Calculated properties

Ca₂V₂O₇ (space group P-1)
functional: BSE on r2SCAN
O K-edge XLD: 2.68 Mb
BSE depth of the lowest-energy O K-edge XAS peak below the CBM: 2.2 eV

Zr₅C₄O (space group R-3m)
functional: linear response in r2SCAN
λ_e-ph: 1.11

InSnBi (space group Pnma)
functional: PBEsol
magnetic moment: 0.00 μB per atom

SrHgSn (space group P6₃mc)
functional: r2SCAN+rVV10
ΔH_f: -0.67 eV atom⁻¹

cyclododecasulfur (S), (100)-oriented surface
functional: r2SCAN+rVV10
γ_surf: 0.13 J m⁻²

LuSnSbO6 (space group P312)
functional: Boltzmann equation in r2SCAN
off-diagonal fraction κ_OD/κ_L at room temperature (BTE, r2SCAN): 1.16 %
ratio of κ_L in the most conductive direction to that in the least conductive at room temperature (Boltzmann transport, r²SCAN): 1.20
lowest principal lattice thermal conductivity at room temperature from the phonon Boltzmann equation with r2SCAN force constants: 12.83 W m⁻¹ K⁻¹
mean relative spectral width of the phonon modes at room temperature from Boltzmann transport theory at the r²SCAN level: 0.85 %
r2SCAN BTE lattice thermal conductivity at room temperature, averaged over x, y and z: 14.50 W m⁻¹ K⁻¹
direction-averaged κ_L (r2SCAN, 300 K, 20 nm grains): 4.4 W m⁻¹ K⁻¹

monoclinic AlNbO₄
functional: Slack's formula on r2SCAN's elastic constants
phonon thermal conductivity at room temperature (Slack model): 10.1 W m⁻¹ K⁻¹
experiment: thermal conductivity 2 W/(m K) (polycrystal, 90.6% dense, 298 K, laser flash with DSC heat capacity)

rocksalt HoSe
functional: r2SCAN
theoretical density: 8.74 g/cc
E_compound − E_competing phases: 7 meV/atom
Fermi-level density of states: 0.46 per eV per atom